Computed values

Calculations on a two-dimensional structure of Te₂W with PBE0@PBE yield an electron affinity of 2.83 eV.
Experimentally, unstrained Sr2ZnWO6 (P21/c) has a volume of 12.52 Å³/atom (diffraction). With LDA, we obtain for Sr2ZnWO6 (P21/c) (-1% biaxial strain in the (001) plane) a cell volume per atom of 12.0 Å³ per atom.
With PBEsol, we obtain for Fe₂MnPd₄Pt₅ (Pmm2, No. 25) (+2% uniaxial strain along [010], other dimensions held) a magnetic moment per atom of 1.09 μB per atom.
Calculations on hexagonal-diamond Ge (P6₃/mmc, No. 194) with HSE06 yield a calculated band-gap energy of 0.40 eV.
With PBEsol, we obtain for AlInN₂ (P3m1, No. 156) (+0.8% biaxial strain in the (0001) plane) a lowest optical phonon frequency at Γ (imaginary shown as negative) of 145.1 cm^-1.
Calculations on CoPd (Pmm2, No. 25) (spins ferromagnetic) with PBEsol yield a cell volume per atom of 12.7 Å³ per atom.
With PBEsol, we obtain for AlGaN₂ (Pna2₁, No. 33) a volumetric mass density of 4.745 g/cm3, an average distance from each atom to its closest neighbor of 1.904 Å, a cell length a of 5.449 Å, a lattice parameter b of 6.286 Å, a cell parameter along the c axis of 5.096 Å and a min. NN distance for Ga of 1.947 Å.
Calculations on Ge₂Ni₃PtSi₂ (Pm, No. 6) with PBEsol yield a cell volume per atom of 13.3 Å³ per atom.